According to rVV10, CdSnSe₂ (space group P6₃mc) has a volume of 32.0 Å³/atom.
According to r2SCAN+rVV10, TlVOBr3Cl (space group P1) has a volume of 24.6 Å³/atom.
According to DFT-HSE06, BiPb₄ (space group P3̄m1) has a volume of 31.0 Å³/atom.
At the DFT-r2SCAN level, AuFe₄Zr (space group F4̄3m) ((001)-plane biaxial strain: -0.5%) shows a volume of 14.1 Å³/atom.
At the PET-OMAD-S (machine-learned potential) level, Ir₃Si₂ (space group P3̄m1) shows a volume of 14.0 Å³/atom.
At the MS-PBEl level, TlCdCsCl₆ (space group P312) shows a volume of 37.1 Å³/atom.
At the r2SCAN-L level, AlZr2Au3 (space group P4/mmm) shows a volume of 18.5 Å³/atom.
At the DFT-PBEsol level, ordered Mg₂Sn₀.₇₅Ge₀.₂₅ (space group Pm3̄m) shows a volume of 24.5 Å³/atom.
At the LC-ωPBE level, Al₂CuKSe₄ (space group I4̄) shows a volume of 24.8 Å³/atom.
At the BEEF-vdW level, stannite SnCdCu₂S₄ (space group I4̄2m) shows a volume of 22.3 Å³/atom.
According to optB88-vdW, Sn₂LiI₅ (space group C2) has a volume of 40.7 Å³/atom.
At the DFT (LDA) level, Al4Ga2Sb5As (space group R3) shows a volume of 27.0 Å³/atom.
According to DFT-PBEsol, Pd ([111] axis strained uniaxially by +0.8%) has a volume of 14.6 Å³/atom. Experiment gives unstrained Pd (Fm-3m) a volume of 14.75 Å³/atom (diffraction).
At the PET-OMat-S (machine-learned potential) level, AlPbO3 (space group P-31m) (+1% uniaxial strain along [11-20]) shows a volume of 15.7 Å³/atom.
At the DFT-r2SCAN level, Al2B3As3Sb2 (space group Imm2) (at 16 GPa) shows a volume of 16.6 Å³/atom.
According to DFT-r2SCAN, TaAgO₃ (space group C2/m) ((010)-plane biaxial strain: -0.8%) has a volume of 14.2 Å³/atom. Experimentally, unstrained TaAgO3 (R3c) has a volume of 12.10 Å³/atom (diffraction).
At the optB88-vdW level, PbIrNb (space group F4̄3m) shows a volume of 21.2 Å³/atom.
At the HSEsol level, RuTiSr₂O₆ (space group Fm3̄m) shows a volume of 11.6 Å³/atom.
According to DFT-r2SCAN, Rh₃InBa₂O₈ (space group R3m) has a volume of 15.2 Å³/atom.
According to rev-vdW-DF2, Ag₄Mg₂CaSr₅ (space group I4/mmm) has a volume of 31.1 Å³/atom.
According to DFT-r2SCAN, SnPb₂MgTeS₃ (space group Pm) has a volume of 26.8 Å³/atom.
At the DFT (LDA) level, Ru₂Mn₂YLaP₄ (space group C222) shows a volume of 15.0 Å³/atom.
According to MACE-MPA-0 (machine-learned potential), Al₄GeO₈ (space group C2/m) ([100] axis strained uniaxially by -1%) has a volume of 10.2 Å³/atom.
According to AM05, ScGe (space group P21/m) has a volume of 18.7 Å³/atom.